Simulation summary

ordered SrZr0.5Ti0.5O3 in Fm-3m, No. 225 by WC -> calculated direct band gap 2.505 eV
ordered In0.4Ga0.6P0.6As0.4 in Cm, No. 8, -0.75% biaxial strain in the (100) plane by PBE -> calculated direct band gap 0.504 eV
pyrite-type RuTe2 by HSE03 -> calculated direct band gap 0.767 eV
GeS2-II, -1.5% biaxial strain in the (110) plane, other dimensions held by PBE0@PBE -> calculated direct band gap 4.408 eV
ordered Ba0.5Sr0.5TiO3 in I4mm, No. 107, +3.6% shear strain between [100] and [001] by PBEsol (remark: doubtful: the cells may differ in a second way, such as a distortion that only some of them made, so their differences needn't come from the stated change) -> calculated direct band gap 1.940 eV; vs lab value: Ba0.5Sr0.5TiO3 (alloy, Pm-3m): smallest direct gap 3.96 eV (film, optical transmittance)
Sb2Se2Te, sheet, +1.5% biaxial strain in its plane by PBE -> calculated direct band gap 0.979 eV
ClCu3S3Te in R3m, No. 160, +2% biaxial strain in the (0001) plane by B3PW91 -> calculated direct band gap 1.876 eV
barium hafnium titanium oxide (Ba3HfTi2O9) in Pmm2, No. 25, -1.2% biaxial strain in the (100) plane by PBE -> calculated direct band gap 2.546 eV